{"formula": "WMoN2", "sg": "P-3m1", "xc": "SCAN", "remark": "doubtful: it includes the strain energy of another functional's geometry", "E − E(P-6m2 order, 12% unlike pairs) [meV/atom]": -3.101}
{"formula": "ScAlN2", "sg": "R-3m", "xc": "GW (G0W0@PBE)", "calculated bandgap energy [eV]": 2.0}
{"formula": "SnTiSe4", "sg": "P-3m1", "xc": "LDA", "E_f [eV per atom]": -0.7}
{"formula": "In2Ga4Se3S3", "case": "sheet, uniaxially strained by +3% along a shortest lattice vector", "xc": "HSE06@PBE", "remark": "doubtful", "EA [eV]": 3.9}
{"formula": "Mn6GeSi", "sg": "P4/mmm", "case": "cell parameters taken from Ru6GeSi", "xc": "RPBE", "net magnetic moment μ [μB per atom]": 1.9}
{"formula": "NiS", "sg": "Fm-3m", "case": "-1% biaxial strain in the (001) plane", "expt.": "unstrained NiS (R3m): volume = 13.96 Å³/atom (diffraction)", "xc": "revPBE", "cell volume per atom [Å³ per atom]": 13}
{"formula": "CdCl2-type nickel chloride", "case": "under biaxial strain of -4.5% in the (0001) plane", "expt.": "unstrained NiCl2 (R-3m): ordered moment = 2.11 μB (for Ni)", "xc": "LDA", "largest local magnetic moment (spin contribution) [Bohr magnetons]": 1.370, "E_strain [meV/atom]": 35.44, "avg. in-plane stress (+ = tension) [GPa]": -7.130}
{"formula": "MoReSe4", "case": "sheet", "xc": "MS2", "WF [eV]": 4.5}
{"formula": "Ba2MnVSb4", "sg": "I-4m2", "case": "under biaxial strain of -1.5% in the (001) plane", "xc": "PBEsol", "remark": "not the ground state; doubtful", "cell volume per atom [Å³ per atom]": 28}
{"formula": "Nb2VN3", "sg": "P-3m1", "case": "under 3 GPa", "xc": "LDA", "density of states within about 0.2 eV of the Fermi energy [states/eV per atom]": 0.593}
{"formula": "AgIn4AuSn4", "sg": "C2", "case": "(010)-plane biaxial strain: +2.4%, cell clamped out of plane", "xc": "PBEsol", "avg. in-plane stress (+ = tension) [GPa]": 2.596}
{"formula": "LuReNiAl", "sg": "F-43m", "case": "+1.2% biaxial strain in the (001) plane", "xc": "PBEsol", "density [g cm⁻³]": 11.93, "mean NN distance [angstrom]": 2.724, "shortest Al nearest-neighbour distance [angstrom]": 2.724, "distance from Al to its farthest first-shell neighbor [angstrom]": 2.724, "relative change in the (001) interplanar spacing [%]": -1.457}